Calculated properties

With TM, we obtain for Mg₃Si₂Sr₃Zn (space group P-62m, hexagonal) (constrained to the Sr₃ZnAl₃Si₂ lattice) an electronic DOS in a window of about ±0.2 eV centered on the Fermi energy of 0.717 states/eV per atom.

Calculations on delta-AuSn (space group P6₃/mmc, hexagonal) (uniaxially strained by +1% along [0001], zero transverse strain) with HSE06 hybrid DFT yield a lowest zone-center optical phonon frequency (negative if imaginary) of 51.74 1/cm.

With r2SCAN meta-GGA, we obtain for eta-AuSn4 (space group Ccce) (-1.5% uniaxial strain along [100]) an atomic volume of 25.4 Å³ per atom. When unstrained AuSn4 (Aea2) is measured, the volume is 24.84 Å³/atom (diffraction).

With HSE06 hybrid DFT, we obtain for Cl₄Cs₂Yb (space group I4/mmm, tetragonal) (remark: doubtful) a computed band gap of 2.77 eV.

Calculations on In₃Sc₂Ti (space group P4/mmm, tetragonal) with r2SCAN meta-GGA yield an atomic volume of 21.2 Å³ per atom.

With SCAN, we obtain for Mo₂Ti (space group Cmcm, orthorhombic) a computed band gap of 0.00 eV.

Calculations on CuTiZr₂ (space group P4/mmm, tetragonal) (+3% (100) biaxial strain, out-of-plane dimension fixed) with HSE06 hybrid DFT yield an electronic DOS in a window of about ±0.2 eV centered on the Fermi energy of 0.568 states/eV per atom, a mean Fermi velocity ⟨vF⟩ of 3.227 10⁵ m/s, an elastic strain energy of 24.54 meV atom⁻¹ and an average in-plane normal stress (+ tensile, − compressive) of 6.650 GPa.

With rev-vdW-DF2, we obtain for BaSe₄Sn₂Sr (space group P2/m, monoclinic) a computed band gap of 1.00 eV.

Calculations on α-As₂Te₃ (uniaxially strained by -4.5% along [001], zero transverse strain) with SCAN+rVV10 yield a computed band gap of 0.36 eV. In experiments on unstrained As2Te3 (monoclinic, C2/m), the band gap is 1.0 eV (0 K).

Calculations on Co₃Fe₂Mn (space group P4/mmm, tetragonal) (ε_biax = +2.4% in the (110) plane) with MEAM (force field) yield an atomic volume of 11.9 Å³ per atom.

Calculations on HgInPTe (space group R3m, rhombohedral) (ε_biax = -1.5% in the (10-10) plane) with HSE12s yield an elastic strain energy of 4.286 meV atom⁻¹ and an average in-plane normal stress (+ tensile, − compressive) of -1.543 GPa.

Calculations on InIr₂Mg (space group Fm-3m, cubic) with DFT-LDA yield a c44 of 120.9 GPa, a Poisson's ratio (Hill) of 0.300, a longitudinal sound speed in the polycrystalline material of 4.754 km s⁻¹, an isotropic aggregate VS of 2.541 km s⁻¹ and a Debye temperature (elastic) of 340.4 K.

Calculations on BiMgRb (space group P4/nmm, tetragonal) with PET-OMat-S (machine-learned potential) yield a G_Hill of 11.57 GPa, a Young's modulus E in the Hill approximation of 28.44 GPa, a c11 of 40.79 GPa, a c12 of 7.69 GPa, a c13 of 10.21 GPa and a c33 of 23.61 GPa.

With HSE06 hybrid DFT, we obtain for K₂Na₂Te₄Ti (space group C222, orthorhombic) (ε_biax = +2% in the (100) plane) a computed minimum direct energy gap of 2.267 eV, an elastic strain energy of 1.397 meV atom⁻¹ and an average in-plane normal stress (+ tensile, − compressive) of 0.263 GPa.

With GAM, we obtain for Br₆Cs₂Hf (space group R-3m, rhombohedral) an enthalpy of formation of -1.64 eV/atom. Experiment gives Br6Cs2Hf (Fm-3m) a formation enthalpy of -1793 kJ/mol (298 K).

With DFT-LDA, we obtain for Cs₂K₂Mg₄P₃Sb (space group I4mm, tetragonal) a CBM effective mass of 0.20 mₑ.

With r2SCAN meta-GGA, we obtain for LiRhO2 (space group Fd-3m) an atomic volume of 9.5 Å³ per atom.

With DFT-LDA, we obtain for VPtSi (space group Pnma) (remark: not the ground state; doubtful) an atomic volume of 13.5 Å³ per atom.

With r2SCAN meta-GGA, we obtain for Ge₅Si₃Zr₄ (space group Cm, monoclinic) an average nearest-neighbor distance around Si (CN = 8) of 2.761 Å and an average nearest-neighbor distance around Ge (CN = 8) of 2.774 Å.

With GFN1-xTB (tight binding), we obtain for C₄Ge₃Ti (space group R3m, rhombohedral) a computed minimum direct energy gap of 1.316 eV.

Calculations on PdTa (space group P4/nmm, tetragonal) (+0.8% axial strain in the [100] direction) with EAM (force field) (remark: without LO-TO splitting) yield a maximum zone-center phonon frequency (no LO-TO splitting) of 162 1/cm.

Calculations on HfSe₆TiZr (space group P312, trigonal) (at p = 1 GPa) with r²SCAN+D3(BJ) (remark: without LO-TO splitting) yield a maximum zone-center phonon frequency (no LO-TO splitting) of 265 1/cm.

Calculations on CuRbSe₂Zn (space group Cmme, orthorhombic) with r2SCAN meta-GGA yield a maximum zone-centre vibrational frequency of the computational cell of 307.6 1/cm.

With PET-OMat-S (machine-learned potential), we obtain for AsMgNi₂P (space group Fmm2, orthorhombic) an atomic volume of 14.6 Å³ per atom.

Calculations on Mg₄SSe₃ (space group Pm-3m, cubic) with DD-PBE0 yield a computed band gap of 2.89 eV.

With r2SCAN meta-GGA, we obtain for θ-TaN (space group P-6m2) (+0.75% biaxial strain in the (10-10) plane) a lowest zone-center optical phonon frequency (negative if imaginary) of 512.0 1/cm.

With SCAN+rVV10, we obtain for CuZn3Te4 (space group P-43m) an electronic DOS in a window of about ±0.4 eV centered on the Fermi energy of 0.414 states/eV per atom.

With r2SCAN meta-GGA, we obtain for ScSnZr₄ (space group Cmmm, orthorhombic) a computed band gap of 0.00 eV.

With AM05, we obtain for tau-AlMn (remark: without LO-TO splitting) a maximum zone-center phonon frequency (no LO-TO splitting) of 351 1/cm.

With MACE-MPA-0+D3(BJ) (machine-learned potential), we obtain for α-B (+2.4% (0001) biaxial strain, out-of-plane dimension fixed) an elastic strain energy of 12.40 meV atom⁻¹ and an average in-plane normal stress (+ tensile, − compressive) of 11.53 GPa.

With DFT-LDA, we obtain for Cd₅S₄Te (space group R3m, rhombohedral) (remark: without LO-TO splitting) a maximum zone-center phonon frequency (no LO-TO splitting) of 309 1/cm.

Calculations on In3Ga3AlP7 (space group R3m) with SevenNet-l3i5 (machine-learned potential) yield a bulk modulus B0 of 61 GPa.